rhombohedral Ba3CaMg8 in R3m, #160 | DFT-r2SCAN | states at the Fermi level per eV per atom of its element (Ba 5d): 1.69 | states at the Fermi level per eV per atom of its element (Ca 3d): 1.00
CmCr2B6 in Immm | DFT-r2SCAN | unscreened plasma energy of free electrons: 3.84 eV | least unscreened plasma energy over polarisations: 3.67 eV | lowest plasmon: 20.15 eV | sunlight absorbed by an opaque piece: 45 % | daylight through a 10 nm film: 28 % | width of hyperbolic range: 0.00 eV
monoclinic MgPd4Ag in C2/m, #12 | DFT-r2SCAN | unscreened plasma energy of free electrons: 4.90 eV | least unscreened plasma energy over polarisations: 4.27 eV | plasmonic quality −ε1/ε2 at 633 nm: 0.27 | sunlight absorbed by an opaque piece: 37 % | daylight through a 10 nm film: 27 % | width of hyperbolic range: 0.00 eV
monoclinic FrBiO2 in C2/c, #15 | r2SCAN+rVV10 | volume: 24.8 Å³ per atom
Pa2CrCo3P4 in P-4m2 | DFT-r2SCAN | states at Fermi level with spin-orbit coupling: 0.38 per eV per atom
triclinic C17H16N2S in P-1, #2 | r2SCAN+rVV10 | shear modulus: 6.2 GPa | Young's modulus: 16.0 GPa | Poisson ratio: 0.29 | density: 1.34 g/cm³ | hydrostatic bulk modulus: 11.9 GPa | universal anisotropy index: 3.7
monoclinic NbSeI3 in C2/c, #15 | r2SCAN+rVV10 | mean Bader charge (Nb): 1.52 e | mean Bader charge (Se): -0.27 e | mean Bader charge (I): -0.42 e
monoclinic BaFe2(P2O7)2 in C2/c, #15 | r2SCAN+U | volume: 12.6 Å³ per atom; vs experimental value: volume 12.44 Å³/atom (298 K, diffraction)